Computed values

1. rhombohedral RbBe₂BO₃F₂ [R32]: GLLB-SC calculated E_g 10.8 eV; vs observed: optical gap = 8.18 eV (UV absorption edge)
2. Ba2H3NO6 [P-62m], -1% uniaxial strain along [0001]: HSE06@PBE calculated E_g 4.5 eV